Calculated properties

## MgIrAs2 (space group R3m)
DFT (PBE) results
density: 6.351 g/cm³
mean distance to the nearest neighbour: 2.425 Å
lattice constant a: 4.065 Å
lattice constant c: 20.09 Å
mean distance from the As site to its first shell of neighbours: 2.475 Å

## ilmenite-type ZnSnO3 (space group R-3)
PBE+U results
calculated smallest direct gap: 2.059 eV
experimental value: band gap 3.7 eV (powder, optical absorption)

## Al₄Ba (space group I4/mmm, #139), +4.5% biaxial strain in the (001) plane, other dimensions held
DFT (PBEsol) results
density of states within about 0.2 eV of the Fermi level: 0.330 states/eV per atom
energy relative to the unstrained cell: 30.98 meV/atom
mean in-plane stress, positive in tension: 4.288 GPa

## rock-salt TaC (space group Fm-3m)
DFT (PBEsol) results
density of states within about 0.2 eV of the Fermi level: 0.315 states/eV per atom
mean Fermi velocity: 9.583 10⁵ m/s

## Fe₂ScGe₂ (space group Pbcm, #57)
DFT (PBE) results
volume: 14.4 Å³ per atom

## Hg3SnS2Te2 (space group P4/mmm), on the lattice of Pb3SnS2Te2
HSE06 hybrid DFT results
calculated band gap: 0.00 eV

## bct Sn (space group I4/mmm, #139)
DFT-LDA results
elastic constant C13: 53.93 GPa
elastic constant C33: 84.00 GPa
elastic constant C44: 14.29 GPa
Poisson's ratio (Hill average): 0.384
longitudinal speed of sound in a polycrystal: 3.173 km/s
transverse speed of sound in a polycrystal: 1.378 km/s
experimental value: Sn (I41/amd): longitudinal speed of sound 3.32 km/s (polycrystal, 295 K), transverse speed of sound 1.67 km/s (polycrystal, 295 K); Sn (tetragonal, I41/amd): Poisson's ratio 0.33 (298 K)

## PbCaPI (space group Pmm2, #25)
PBE0 results
remark: doubtful: the step to a band edge, which was taken from another method's bands, may not hold here
calculated band gap: 1.12 eV

## PtHfS₂Te₂, two-dimensional (2D) nanosheet, +1.5% uniaxial strain along a shortest lattice vector, other dimensions held
DFT (PBEsol) results
remark: doubtful
density of states within about 0.2 eV of the Fermi level: 0.297 states/eV per atom

## MnTe (space group P63/mmc), +1.5% biaxial strain in the (11-20) plane
r2SCAN meta-GGA results
largest spin moment on one atom: 4.059 μB
experimental value: unstrained MnTe (NiAs type, P63/mmc): ordered moment 5 μB (for Mn)

## WTaN₂ (space group P3m1, #156)
r2SCAN+rVV10 results
density of states within about 0.2 eV of the Fermi level: 0.578 states/eV per atom

## Ti₃NbSi₂Ge₂ (space group Pmmm, #47), at 5 GPa
DFT (PBEsol) results
calculated band gap: 0.00 eV

## Cu₂Ni (space group Fm3̄m, #225)
optB86b-vdW results
volume: 13.4 Å³ per atom

## Li₆SiWTe₈ (space group P4̄2m, #111), +0.8% biaxial strain in the (001) plane
r2SCAN+rVV10 results
energy relative to the unstrained cell: 0.264 meV/atom
mean in-plane stress, positive in tension: 0.147 GPa

## CdNaP (space group P6₃mc, #186)
PET-OMAD-S (machine-learned potential) results
elastic constant C44: 8.23 GPa
Poisson's ratio (Hill average): 0.254
longitudinal speed of sound in a polycrystal: 3.920 km/s
transverse speed of sound in a polycrystal: 2.252 km/s
elastic Debye temperature: 254.6 K

## Pt₂Co₃W₅ (space group P4/mmm, #123)
DFT (PBE) results
density: 17.48 g/cm³
mean distance to the nearest neighbour: 2.642 Å
lattice constant a: 2.698 Å
lattice constant c: 19.39 Å
mean distance from the W site to its first shell of neighbours: 2.751 Å